At the PBE0 level, F6 Ga1 Li1 Pb1 (space group P-31c, no. 163) shows a computed band gap of 7.2 eV.
At the DFT-r2SCAN level, Si3 Th5 (space group P6_3/mcm, no. 193) shows an E_form of -0.6 eV/atom.
According to DFT-r2SCAN, a neutral Ga vacancy in FeGaAlSe4 (space group P222) has a change in total supercell magnetisation on introducing a vacancy of 1 μB.
At the RPBE level, the (1 1 4) surface of Ga2 Hf1 Ir5 (space group I4/mmm, no. 139) shows a RPBE Ead(CO) of -2.11 eV.
At the DFT-r2SCAN level, In1 Te1 (space group P6_3/mmc, no. 194) shows a V/N of 38 A^3/atom. Experiment gives In1 Te1 (Fm-3m) a volume of 29.22 Å³/atom (diffraction).
According to DFT-r2SCAN, Al2 Ta1 Ti1 (space group P4/mmm, no. 123) has a total magnetic moment per atom of 0.0 μ_B/atom.
According to r²SCAN+rVV10, As4 Ge1 Li1 Si3 (space group C2/m, no. 12) has an elongation of the Wulff polyhedron of 1.21, a particle flatness (Wulff model) of 2.41, a percentage of total facet area from the dominant form in the equilibrium morphology of 52 %, a surface energy weighted by Wulff facet area fractions of 0.44 J m-2, a formation energy of a 5 nm nanoparticle of -0.077 eV/atom and a Wulff shape sphericity Ψ of 0.75.
At the RPBE level, the (0001) surface of C2 Hf2 K1 O2 Zr1 (space group R-3m, no. 166) (slab: large) shows a RPBE Ead(CO) of -0.25 eV.
According to DFT-r2SCAN, Al2 O3 (space group Pm, no. 6) has a V/N of 10 A^3/atom. In experiments on Al2 O3 (R-3c), the volume is 8.48 Å³/atom (diffraction).
According to r²SCAN+U+rVV10, Cu4 O24 Ru1 U1 V6 (space group P2_1/c, no. 14) has a crystal density of 5.46 g/cm3.
At the r²SCAN+rVV10 level, Os1 Ru1 Te4 (space group P2_1/c, no. 14) shows a bulk modulus B0 of 135 GPa.
At the DD-RSH-CAM with spin-orbit coupling level, wurtz-stannite Cu2HgSiS4 shows a computed band gap of 2.1 eV.
According to r²SCAN+rVV10, against HSE06's band edges, interstitial H in SbAsSe3 (space group Pnma) has a distance of the deepest charge transition level from the closer band edge of 0.10 eV, a position of the defect's donor level below E_CBM of 0.10 eV, a defect acceptor level above the valence band edge of 0.83 eV and a H⁺ interstitial formation energy at the valence band edge of 0.73 eV.
At the r²SCAN+rVV10, Reuss's bound at 300 K level, Cs2 Te2 Zn1 (space group P4_2/mcm, no. 132) shows a r2SCAN-calculated K_Reuss at 300 K of 14.0 GPa.
According to DFT-r2SCAN, Ga4 O7 Sr1 (space group C2/c, no. 15) has a bulk modulus B0 of 102 GPa.
According to DFT-r2SCAN, Al4 Ir1 Sr1 (space group Pmma, no. 51) has a crystal density of 5.41 g/cm3, an energy above the convex hull of competing phases of 14 meV atom⁻¹, an atomisation energy per atom of 4.50 eV/atom and an electronic density of states at the Fermi level N(EF) of 0.28 per eV per atom.